r2SCAN+rVV10 predicts that Sc₂S (P-3m1, #164) has a volume per atom of 21 Å3/atom.
r2SCAN predicts that interstitial Be in Ti2SiC (P63/mmc) (remark: sensitive to the k-mesh) has a binding energy of a single interstitial Be atom of -0.34 eV.
r2SCAN+rVV10 predicts that CuNiS₂ (Cmc2₁, #36) has a density ρ of 4.80 g/cm³, an energy above the convex hull of competing phases of 33 meV per atom, a cohesive energy of 4.17 eV/atom and a Fermi-level density of states of 0.16 per eV per atom.
r2SCAN predicts that Cs₂ZrAs₂ (Ibam, #72) has a volume per atom of 41 Å3/atom.
r2SCAN gives Dy₂Ho₂Ir₃ (I2₁3, #199) a shear elastic modulus of 29 GPa and a Young modulus of 80 GPa.
r2SCAN+rVV10 gives HgBiAs (R3m, #160) (without spin polarization) a density ρ of 9.11 g/cm³, a cohesive energy of 2.04 eV/atom and a Fermi-level density of states of 0.17 per eV per atom.
HSE06 gives Ga₂Ge₂O₇ (P2₁/c, #14) a volume per atom of 12 Å3/atom.
RPBE predicts that the Y₁₂Ni₆Cd(110) surface (Im-3, #204) (remark: on (110), O next to Y, H to Ni and Y) has a DFT-RPBE energy of side-by-side H₂O dissociation products of -2.84 eV.
r2SCAN+rVV10 gives Sc₄C₂S (R-3m, #166) a density ρ of 3.43 g/cm³, an energy above the convex hull of competing phases of 7 meV per atom, a cohesive energy of 6.21 eV/atom and a Fermi-level density of states of 0.23 per eV per atom.
PBEsol predicts that the (010) surface of Th5AsS4 (Immm) has a surface formation energy of 0.9 J/m^2.
r2SCAN predicts that the Nb₄V₂Si₅(001) surface (Ibam, #72) has a work function φ of 3.9 eV.
r2SCAN gives MgHfO₃ (magnesium hafnate) (R3c, #161) a density ρ of 7.33 g/cm³, an energy above the convex hull of competing phases of 32 meV per atom and a cohesive energy of 6.76 eV/atom.
r2SCAN gives ZnBeSe₂ (I-42d, #122) a shear elastic modulus of 41 GPa and a Young modulus of 104 GPa.
r2SCAN gives spinel Sn3N4 (Fd-3m) a density ρ of 7.42 g/cm³, an energy above the convex hull of competing phases of 89 meV per atom and a cohesive energy of 4.05 eV/atom. In the lab, it shows a density of 7.42 g/cm³ (γ, spinel).
the study of adsorption in BEEF-vdW (on RPBE's structures) predicts that the Fe₄Ga(121) surface (I4/m, #87) has a standard deviation of the hydrogen adsorption energy over the BEEF-vdW ensemble of 0.07 eV, a standard deviation of the nitrogen adsorption energy over the BEEF-vdW ensemble of 0.29 eV and a BEEF-vdW ensemble standard deviation of E_ads(H) − E_ads(N) of 0.24 eV.
r2SCAN predicts that the BaMg₄Si₃(112) surface (P4/mmm, #123) has a surface formation energy of 0.9 J/m^2.
r2SCAN gives ZnScGaO₄ (P2₁/m, #11) a volume per atom of 11 Å3/atom.
r2SCAN+rVV10, against HSE06's band edges gives a substitutional Cr impurity at the Al site (Cr_Al) in Al₂SbAs (I-42d, #122) a donor ionisation energy (E_C − E_D) of 1.54 eV, an acceptor charge transition level referenced to the VBM of 1.02 eV and a deepest defect level measured from the nearest band edge of 0.81 eV.
HSE06 with spin-orbit coupling where it matters, over all directions gives Ca₃SbBO₃ (P6₃/mmc, #194) (carriers: electrons) an electron band mass of 0.66 mₑ.
r2SCAN predicts that Li₂Cr₂O₇ (lithium dichromate) (C2/c, #15) has a r2SCAN electronic dielectric constant of 3.29.
LDA gives Sc₅S₂ (C2/c, #15) a density ρ of 3.67 g/cm³, an energy above the convex hull of competing phases of 58 meV per atom and a Fermi-level density of states of 0.96 per eV per atom.
the study of a defect in HSE06 (with r2SCAN's lattice and size correction) gives a substitutional Sn impurity at the Zn site (Sn_Zn) in ZnBe₂Se₃ (Cc, #9) a donor ionisation energy E_C − E_D calculated with HSE06 of 1.91 eV, an acceptor transition level of the defect above the valence band maximum (HSE06) of 3.40 eV and a depth of the deepest CTL from the closest band edge (HSE06 hybrid functional) of 1.61 eV.
r2SCAN gives Ni4Ta2O9 (P-3c1) an elongation of the equilibrium morphology of 1.04, a flatness of the minimum-surface-energy crystal shape of 1, a fraction of the Wulff shape covered by the predominant {hkl} family of 40 %, a Wulff-shape surface energy Σγ_hkl A_hkl/ΣA_hkl of 1.20 J/m^2 and an energy of formation for a particle 5 nanometres in size of -1.961 eV/atom.
r2SCAN predicts that the K₂CuP(100) surface (Cmcm, #63) has a VBM depth below vacuum of 1.5 eV.
derived from HSE06, and from the study of doping limits (r2SCAN, against HSE06's band edges) gives CdCrO4 (Cmcm) an energy difference between the n-type and p-type doping limits of 1.90 eV.
r2SCAN+rVV10 predicts that Ba₅Au₂O₈ (I4/mmm, #139) has a density ρ of 7.75 g/cm³, an energy above the convex hull of competing phases of -26 meV per atom and a cohesive energy of 4.96 eV/atom.
r2SCAN+D4 gives La₂PI₂ (P-3m1, #164) a magnetic moment of 0.0 Bohr magnetons per atom.
HSE06 predicts that InAsO₄ (indium arsenate) (Cmcm, #63) has a magnetic moment of 0.0 Bohr magnetons per atom.
r2SCAN+rVV10 gives Er₄SiSe₃ (I4/mmm, #139) a volume per atom of 23 Å3/atom.
HSE06 gives Ba₅Nb₂O₉(O₂) (C2/c, #15) a volume per atom of 16 Å3/atom.
r2SCAN+U predicts that CaV₄O₉ (P4/n, #85) has a volume per atom of 12 Å3/atom. Measurements on it find a volume of 12.42 Å³/atom (diffraction).
HSE06 gives stannite CuZn₂InS₄ (I-42m, #121) a calculated direct gap E_g^dir of 2.09 eV and a bandgap calculated with spin–orbit coupling (SOC) of 2.08 eV.